When the (100) surface of KLiS (P4/nmm) (12.8 Å film) is calculated with PBEsol, the electron affinity is 1.6 eV.
We ran OFR2 on Pu substituting for U in UH2O4 (Cmce) (1 in 8) (remark: doubtful: it includes the strain energy of another functional's geometry) and found that its substitution energy is 1.4 eV.
We ran AM05 on the (111) surface of Pd2P (Fm-3m) (16.3 Å film) (remark: doubtful: it includes the strain energy of another functional's geometry) and found that its surface energy is 0.9 J/m².
When the XA-type Fe2CoSi(1 1 0) surface (7.8 Å film) is calculated with r2SCAN, the largest spin moment on one atom is 2.992 μB.
When TiO (titanium monoxide) (Pm) is calculated with HSE06, the density of states within about 0.4 eV of the Fermi level is 0.106 states/eV per atom.
When Se substituting for Te in Zr3Te2 (I4/mmm) (1 in 10) is calculated with r²SCAN+D3(BJ), the density of states within about 0.4 eV of the Fermi level is 0.581 states/eV per atom.
We ran PBEsol on the AcTlSe2(11-20) surface (R-3m) (13.5 Å film) and found that its ionization potential is 4.1 eV.
We ran r2SCAN on the HfZrCN(1 0 0) surface (I-4m2) (11.5 Å film) and found that its mean distance to the nearest neighbour is 2.217 Å, its distance between the film's outermost nuclei is 9.357 Å and its shortest distance between two atoms is 2.118 Å.
When AlGeP (P3m1) is calculated with HSE06, the computed band gap is 1.3 eV.
When PbCaZnS3 (Cmcm) is calculated with r2SCAN, the onset of strong absorption (10 per μm) is 3.181 eV, the reflectance at 589 nm is 23.10 %, the refractive index at 589 nm is 2.851, the extinction coefficient at 589 nm is 0.000, the refractive index at 193 nm is 1.341 and the extinction coefficient at 193 nm is 1.921.
When Bi on the Se site in SrLaAsSe (R3m) (1 in 7) is calculated with PBEsol (remark: doubtful), the computed widest gap near the Fermi level is 0.385 eV.
We ran PBEsol on Ba2InO3F (P4/nmm) and found that its computed band gap is 2.2 eV. In experiments on Ba2InO3F (P4/nmm), the band gap is 4.28 eV (powder, diffuse reflectance).
We ran r2SCAN on Hf on the Pd site in PdSe2 (palladium diselenide) (Pa-3) (1 in 8) and found that its lattice constant a is 6.274 Å, its mean distance from the doped site to its 6 nearest neighbours is 2.666 Å and its change in volume per atom is 1.778 %.
We ran r²SCAN+SOC on the (10-10) surface of Ca2Ag (P-62m) (14.1 Å film) (remark: doubtful) and found that its density of states within about 0.2 eV of the Fermi level is 0.777 states/eV per atom.
We ran HSE06+D3(BJ) on Cu2Sb2SeSTe2 (P2/m) and found that its computed band gap is 0.9 eV.
When Se substituting for S in Hg2ZnSTe2 (I-4m2) (1 in 5) is calculated with HSE12, the computed widest gap near the Fermi level is 0.798 eV and the computed gap between filled and empty levels is 0.798 eV.
When a neutral F vacancy (site 2 of 3) in MoMnF5 (C2/c) (28-atom cell) is calculated with r2SCAN, the net spin moment of the cell is 7.001 μB and the largest spin moment on one atom is 4.597 μB.
We ran LDA on a 2D form of ordered InSe0.5S0.5 (Pmn21) (3 layers) and found that its ionization potential is 5.9 eV.
We ran HSE06 on YSc4In3N8 (C2/m) and found that its computed widest gap near the Fermi level is 2.129 eV and its computed gap between filled and empty levels is 2.129 eV.
When the (010) surface of Ti5V3C2N2 (Cm) (10.2 Å film) is calculated with LDA, the net magnetic moment is 0.1 μB per atom.
We ran HSE06 on the NiCu4Al2(0 1 0) surface (Cm) (3.6 Å film) (remark: doubtful: it includes the strain energy of another functional's geometry) and found that its surface energy is 1.6 J/m².
When CaPdAlGe (R3m) is calculated with r2SCAN, the density of states within about 0.4 eV of the Fermi level is 0.450 states/eV per atom.
When LaPtAs (P-6m2) is calculated with HSE06, the density of states within about 0.2 eV of the Fermi level is 0.229 states/eV per atom and the mean Fermi velocity is 4.612 10⁵ m/s.
When the (001) surface of Co2Pd3Ni4 (C2/m) (11.0 Å film) is calculated with r2SCAN, the surface energy is 2.0 J/m².
We ran HSE06 on the La6NiSn2(1 1 1) surface (Fm-3m) (5.9 Å film) (remark: doubtful: it includes the strain energy of another functional's geometry) and found that its surface energy is 0.6 J/m².
We ran HSE06 on the (11-20) surface of Zn4SSe2Te (R3m) (10.0 Å film) and found that its computed smallest direct gap is 2.500 eV.
When LaPo (Fm-3m) is calculated with r2SCAN, the density of states within about 0.4 eV of the Fermi level is 0.738 states/eV per atom.
We ran HSE06 on the AgCoF4(0 1 0) surface (Cmmm) (10.9 Å film) (remark: not the ground state) and found that its surface energy is 0.1 J/m².
When Zr2Nb2C3 (C2/m) is calculated with SCAN, the computed band gap is 0.0 eV.
When the Hf3VAl2C2(11-20) surface (P3m1) (6.3 Å film) is calculated with r2SCAN, the surface energy is 2.3 J/m².
We ran r²SCAN+D3(BJ)-ATM on Ta on the Cd site in Cu2CdSiSe4 (Pmn21) (1 in 4) (remark: doubtful: it includes the strain energy of another functional's geometry) and found that its substitution energy is 2.9 eV.
We ran MACE-MPA-0 (machine-learned potential) on a neutral vacancy on the Sc sublattice in ScTi2Co3 (P4/mmm) (24-atom cell, from the pure elements) and found that its formation energy is 2.6 eV.